DFT results

When rock-salt chromium mononitride [Fm-3m, cubic] is calculated with HSE06 hybrid DFT, the computed band gap is 1.47 eV.
We ran r2SCAN+rVV10 on perite (PbBiO2Cl) and found that its volume is 19.3 Å³/atom. In experiments on it, the volume is 19.49 Å³/atom (diffraction).
We ran r2SCAN meta-GGA on Sc3Zr2N4 [R-3m] and found that its shear modulus is 91 GPa and its Young's modulus is 232 GPa.
We ran r2SCAN+rVV10 on K2SnSe3 [P-1] and found that its shear modulus is 8 GPa and its Young's modulus is 21 GPa.